Lattice constant a: calculated and measured

zircon-type YVO4: experiment: 7.1 Å (X-ray diffraction); 7.123 Å (zircon type); 7.105 Å (wakefieldite); 7.14 Å (H0_3 type) | calculated: DFT (r2SCAN) 7.13 Å; hybrid DFT (HSE06) 7.122 Å; DFT (LDA) 7.036 Å
tetragonal Sr2CoMoO6: experiment: 5.565 Å (tetragonal double perovskite, 298 K, neutron powder diffraction); 5.562 Å (295 K, neutron powder diffraction) | calculated: DFT (r2SCAN) 5.493 Å
Ta2Si (I4/mcm): experiment: 6.157 Å (Al2Cu type, tetragonal); 6.142 Å (C16); 6.1 Å (tetragonal) | calculated: DFT (LDA) 6.093 Å; DFT (PBE) 6.193 Å; DFT (r2SCAN) 6.172 Å
NaCl-type NaI: experiment: 6.46 Å (300 K); 6.462 Å (NaCl structure); 6.47 Å (298 K) | calculated: DFT (r2SCAN) 6.45 Å; DFT (PBE) 6.53 Å; r²SCAN+D3 6.39 Å
cubic RuTe2: experiment: 6.36 Å (C2 (pyrite type)) | calculated: DFT (PBE) 6.461 Å; DFT (PBEsol) 6.376 Å; DFT (r2SCAN) 6.44 Å
Cr2O3 (R-3c): experiment: 4.958 Å (corundum, 298 K); 4.959 Å (corundum, 298 K) | calculated: DFT (LDA) 4.711 Å; DFT (PBEsol) 4.847 Å; PBE0 4.95 Å
Sb (Fm-3m): experiment: 4.61 Å (diffraction) | calculated: DFT (PBE) 4.787 Å; DFT (r2SCAN) 4.772 Å
KCuO (I4/mmm): experiment: 9.35 Å (diffraction) | calculated: DFT (r2SCAN) 9.257 Å; hybrid DFT (HSE06) 9.357 Å; DFT (PBEsol) 9.168 Å